Benchmark for UVO5 (Pbcm)

Density. Calculations give 6.72 g/cm³ with r2SCAN+rVV10 and 6.63 g/cm³ with r2SCAN+U. In the lab it is 6.71 g/cm³ (single crystal, X-ray diffraction).

Volume. Calculations give 13.19 Å³/atom with r2SCAN+U and 13.02 Å³/atom with r2SCAN+rVV10. Experiment gives 13.12 Å³/atom (diffraction) and 13.01 Å³/atom (diffraction).